First-principles data

| Compound | Symmetry | System | Method | Remark | Result | measured |
|---|---|---|---|---|---|---|
| Pt7 Rh2 | Fmmm | on the lattice of Co2Pt7 | r2SCAN | - | N(E) within ~0.2 eV of EF 1.782 states/eV per atom; G_Hill 88.72 GPa; E_VRH 243.5 GPa; ν (Hill average) 0.372; polycrystalline longitudinal sound velocity 4.673 km/s; polycrystalline transverse sound velocity 2.109 km/s | - |
| magnetite (Fe3O4) | Fd-3m | +4.5% shear strain between [110] and [001] | MS-PBEl | - | highest spin magnetic moment among all atomic sites 3.765 Bohr magnetons | unstrained Fe3O4 (Fd-3m): ordered moment 3.82 μB (single crystal, for Fe, 298 K, A (tetrahedral) site, 1.2% Ti, room temperature uncertain) |
| B2 Ti3 Zr1 | P-1 | - | MN15-L | - | computed band gap 0.00 eV | - |
| Au2 Ba1 Sn1 Sr1 | Cm | - | PBEsol | - | mean atomic volume 28.0 Å³ per atom | - |
| Cd1 P1 Pb1 Sb1 | I212121 | on the lattice of CdPbAsSb | r2SCAN | - | N(E) within ~0.2 eV of EF 0.084 states/eV per atom | - |
| Mo1 Ni2 Te6 | C2/m | - | LDA | not the ground state; doubtful: the cells may differ in a second way, such as a distortion that only some of them made, so their differences needn't come from the stated change | N(E) within ~0.2 eV of EF 0.783 states/eV per atom; highest spin magnetic moment among all atomic sites 0.000 Bohr magnetons | - |
| Cr1 Mo1 Pt6 | P-6m2 | - | LDA | - | N(E) within ~0.2 eV of EF 1.235 states/eV per atom; spin polarization around the Fermi energy 28.71 %; highest spin magnetic moment among all atomic sites 2.604 Bohr magnetons | - |
| Fe2 Hf1 Pd9 | P4/mmm | - | PBEsol | - | lowest zone-center optical phonon frequency (negative if imaginary) 77.21 cm^-1 | - |
| C5H12Cl2N2Pd | P212121 | at 4.5 GPa | r2SCAN | - | computed minimum vertical band gap 2.419 eV | - |
| Cs1 Te4 Tl1 Y2 | P-6m2 | - | r2SCAN | - | formation energy from the elements -1.47 eV atom⁻¹ | - |
| Ga2S2Se | R-3m | - | r2SCAN+D3(BJ) | - | mean atomic volume 19.6 Å³ per atom | - |
| Cu1 Ga2 P1 S2 | I-4m2 | +4.5% uniaxial strain along [001] | AM05 | - | me* 0.13 m₀ | - |
| Ag1 Cu1 Ru6 | C2/m | - | SevenNet-0 (machine-learned potential) | doubtful: it relaxed to a cell whose proportions differ from the given one's by over 8% | incompressibility 224 GPa | - |
| neon | Im-3m | at 2 GPa | HSE06+D3 | - | ρ 2.213 g/cm³ | Ne (fcc, Fm-3m) at ambient pressure: density 1.507 g/cm³ (0 K) |
| ScMn2Ge4 | I4/mmm | - | r2SCAN+rVV10 | - | total magnetic moment per atom 0.97 μB/atom | - |
| Ta2Te3 | C2/m | -1% biaxial strain in the (001) plane | r2SCAN+D3(BJ) | - | N(E) within ~0.2 eV of EF 0.366 states/eV per atom; strain energy 1.899 meV per atom; mean in-plane stress σ∥ (positive = tensile) -1.029 GPa | - |
| rock-salt TlCl | Fm-3m | - | PET-OMat-S (machine-learned potential) | - | mean atomic volume 34.7 Å³ per atom | TlCl (Pm-3m): volume 29.68 Å³/atom (diffraction) |
| La1 Ni4 Si1 | Cmmm | - | HSE06 | - | computed band gap 0.00 eV | - |
| C18H14O2S2 | P-1 | at 2 GPa | rev-vdW-DF2 | - | computed minimum vertical band gap 1.010 eV | - |
| CsAuHgSe2 | Cmme | on the lattice of CsAuHgS2 | HSE06 | - | computed band gap 2.07 eV | - |
| Ni3 Pb4 Pt2 | P3m1 | on the lattice of Pt2Ni3Sn4 | PBEsol | - | incompressibility 178 GPa | - |
| HfZrIr2Co2Pb2 | P-4m2 | - | r2SCAN | doubtful: it relaxed to a cell whose proportions differ from the given one's by over 8% | mean atomic volume 17.2 Å³ per atom | - |
| MgPb2SnTe4 | P2/m | - | PBEsol | - | mean atomic volume 31.0 Å³ per atom | - |
| I2 Se1 Sr2 | R-3m | - | BEEF-vdW | - | incompressibility 14 GPa | - |